Computed values

DFT (LDA) gives rock-salt PbTe in Fm-3m (+1.6% biaxial strain in the (111) plane) (remark: doubtful) a ⟨ε∞⟩ of 32.29 and a zero-frequency electronic refractive index (directional average) of 5.682. Measurements on unstrained PbTe (NaCl type, Fm-3m) find an electronic permittivity of 32.8 (300 K). Measurements on unstrained PbTe (rock salt, Fm-3m) find a refractive index of 5.7 (300 K). DFT-PBE predicts that YGaN2 in P3m1 (biaxial ε∥ = -1.2%, (0001) plane) has a ⟨ε∞⟩ of 7.145. DFT-PBE predicts that PbSiC2 in P3m1 (remark: doubtful) has a ⟨ε∞⟩ of 10.38 and a zero-frequency electronic refractive index (directional average) of 3.222. DFT-PBEsol predicts that InAlN2 in Cm (remark: doubtful) has a ⟨ε∞⟩ of 6.193 and a zero-frequency electronic refractive index (directional average) of 2.489. DFT-PBEsol predicts that ScAlN2 in P4/mmm (remark: doubtful) has a ⟨ε∞⟩ of 10.24 and a zero-frequency electronic refractive index (directional average) of 3.200. DFT-PBE gives NaBiTi2O6 (sodium bismuth titanate) in C2/m a ⟨ε∞⟩ of 4.550 and a zero-frequency electronic refractive index (directional average) of 2.133. In the lab, Na0.5Bi0.5TiO3 (alloy, R3c) shows a refractive index of 2.346 (film, at 2066 nm, ellipsometry). DFT-PBEsol gives RbKHgO2 in I4mm a ⟨ε∞⟩ of 3.055, a zero-frequency electronic refractive index (directional average) of 1.748 and a ne − no of 0.230. DFT-PBE predicts that RbMg2AsSe in I-4m2 (remark: doubtful) has a ⟨ε∞⟩ of 6.179 and a zero-frequency electronic refractive index (directional average) of 2.486. DFT-PBEsol predicts that LiRuN in P63mc (remark: doubtful) has a ⟨ε∞⟩ of 21.02 and a zero-frequency electronic refractive index (directional average) of 4.585. DFT (r2SCAN) predicts that Zn2SSe in P3m1 (under 3 GPa) has a ⟨ε∞⟩ of 5.878. DFT-PBEsol predicts that zinc-blende ZnSe in F-43m (biaxial ε∥ = -0.75%, (110) plane) (remark: doubtful) has a ⟨ε∞⟩ of 7.410 and a zero-frequency electronic refractive index (directional average) of 2.722. Experimentally, unstrained ZnSe (F-43m) has a refractive index of 2.66 (at 588 nm). Experimentally, unstrained ZnSe (cubic, F-43m) has an electronic permittivity of 5.9. DFT (r2SCAN) gives vacancy-ordered double perovskite cesium platinum iodide (remark: doubtful) a ⟨ε∞⟩ of 4.673 and a zero-frequency electronic refractive index (directional average) of 2.162. DFT (LDA) gives rock-salt strontium selenide a ⟨ε∞⟩ of 5.562, a zero-frequency electronic refractive index (directional average) of 2.358 and a ne − no of 0.000. In experiments on it, the electronic permittivity is 4.33 (rock salt (B1)) and the refractive index is 2.22 (at 589 nm). DFT-PBEsol gives spinel Y2CdS4 in Fd-3m (under 1 GPa) (remark: doubtful) a ⟨ε∞⟩ of 6.491 and a zero-frequency electronic refractive index (directional average) of 2.548. DFT-PBEsol gives NaSbF6 (sodium hexafluoroantimonate) in Fm-3m a ⟨ε∞⟩ of 1.752, a zero-frequency electronic refractive index (directional average) of 1.323, a ne − no of 0.000 and a lowest q = 0 optical phonon frequency ν_opt (minus sign if imaginary) of -26.08 cm-1. DFT-PBE gives zinc-blende GaN in F-43m (+3% uniaxial strain along [111], other dimensions held) (remark: doubtful) a ⟨ε∞⟩ of 6.473. Experimentally, unstrained GaN (zinc blende, F-43m) has an electronic permittivity of 5.35 (single crystal, 300 K). r²SCAN+D4 predicts that MgZn4O5 in C2/m has a ⟨ε∞⟩ of 4.343 and a zero-frequency electronic refractive index (directional average) of 2.084. DFT-PBEsol gives InGaZnO4 (IGZO) in R3m (biaxial ε∥ = +1.2%, (0001) plane) (remark: doubtful) a ⟨ε∞⟩ of 4.637 and a zero-frequency electronic refractive index (directional average) of 2.154. In the lab, unstrained InGaZnO4 (phase not stated) shows an electronic permittivity of 3.6. DFT-PBEsol gives β-cristobalite SiO2 in I-42d (at 7.5 GPa) a ⟨ε∞⟩ of 2.528. Experiment gives SiO2 (phase not stated) at ambient pressure an electronic permittivity of 2.37. DFT-PBEsol gives Al3AsSb2 in I-4m2 (remark: doubtful) a ⟨ε∞⟩ of 11.63. DFT-PBE gives B3 aluminum phosphide a ⟨ε∞⟩ of 8.080, a zero-frequency electronic refractive index (directional average) of 2.842 and a ne − no of 0.000. Experiment gives AlP (F-43m) an electronic permittivity of 7.5 (sphalerite, derived from refractive index measurements) and a refractive index of 3 (zincblende, 300 K). PBE+D3(BJ) gives rock-salt LiBr in Fm-3m a ⟨ε∞⟩ of 3.522, a zero-frequency electronic refractive index (directional average) of 1.877 and a ne − no of 0.000. In experiments on LiBr (Fm-3m), the electronic permittivity is 3.2 (square of refractive index) and the refractive index is 1.781 (cubic, at 750 nm). DFT-PBEsol predicts that rock-salt RbCl in Fm-3m has a ⟨ε∞⟩ of 2.392, a zero-frequency electronic refractive index (directional average) of 1.546 and a ne − no of 0.000. Experiment gives RbCl (Fm-3m) an electronic permittivity of 2.231 (at 589 nm, at sodium D line, not extrapolated to infinite wavelength) and a refractive index of 1.53 (at 351 nm). PBE+D3(BJ) predicts that WMoS2Se2 in P-6m2 (biaxial ε∥ = +0.5%, (0001) plane) (remark: doubtful) has a ⟨ε∞⟩ of 13.36.